| Crystal | Space group | Case | Theory | V/N [Å3/atom] | measured |
|---|---|---|---|---|---|
| Hf3Cd2S8 | #212 | - | r²SCAN+rVV10 | 23.7 | - |
| Ag4PbHgZn4As6O24 | #5 | - | DFT-r2SCAN | 12.6 | - |
| ZrPtBa3S6 | #15 | - | DFT-r2SCAN | 26.4 | - |
| CoIr2Pt2Al4 | I4/mmm | - | DFT-r2SCAN | 13.4 | - |
| W6TiKSi14N28 | #174 | - | r²SCAN+rVV10 | 12.1 | - |
| Ta3Zn2Tl3O14 | #166 | - | r²SCAN+rVV10 | 12.4 | - |
| TlNaKRbF6 | #4 | - | HSEsol | 17.5 | - |
| Al3Ir8Fe3Li2 | #221 | - | DFT-r2SCAN | 13.1 | - |
| Cd5ZnOHS5Cl | #11 | - | HSE06+D3 | 21.3 | - |
| CaB2O4 | #82 | - | DFT-HSE06 | 9.4 | CaB2O4 (Pccn): volume = 10.35 Å³/atom (diffraction) |
| PtCu6O8 | #71 | - | DFT-r2SCAN | 11.6 | - |
| PdRbCsGe2 | #2 | - | DFT-PBEsol | 31.1 | - |
| HfAu2BeTe4 | #111 | - | DFT-HSE06 | 29.4 | - |
| Zr2TeI2 | #194 | - | rev-vdW-DF2 | 28.0 | - |
| CuIr | #164 | ISPIN = 1 | DFT-r2SCAN | 13.1 | - |
| Sn2NF | #49 | - | r²SCAN+rVV10 | 18.8 | - |
| GeSb7 | #6 | - | DFT-r2SCAN | 30.6 | - |
| HfSrAsN | #129 | - | DFT-r2SCAN | 22.1 | - |
| RbAuO4H4 | #38 | - | DFT-r2SCAN | 11.9 | - |
| WIn18N20 | #31 | - | DFT-r2SCAN | 15.8 | - |
| Ga2BAs3 | Cc | - | DFT-r2SCAN | 19.3 | - |
| Li2CuPS4 | I-4 | - | DFT-r2SCAN | 18.6 | - |
| Dy12Ge2Si10O41 | #12 | - | DFT-r2SCAN | 13.3 | - |
| NbTa3Mg8N12 | #1 | - | DFT-r2SCAN | 10.4 | - |
| CuTa3Hf2C4N2 | #166 | - | DFT-r2SCAN | 12.0 | - |
| Cu2ReCl6 | P21/c | - | r²SCAN+rVV10 | 22.2 | - |
| AlIn2Sb3 | #119 | - | r²SCAN+rVV10 | 32.7 | - |
| Mg8Ni7RuRh8In8 | F-43m | - | DFT-r2SCAN | 15.1 | - |
| Lu3TaO7 | P1 | - | DFT-HSE06 | 12.5 | - |
| TiMg6O8 | #12 | - | DFT-HSE06 | 9.9 | - |
| Pd3S2 | R32 | - | DFT-r2SCAN | 17.2 | - |
| Mg2Sc3B4 | #164 | - | DFT-r2SCAN | 14.4 | - |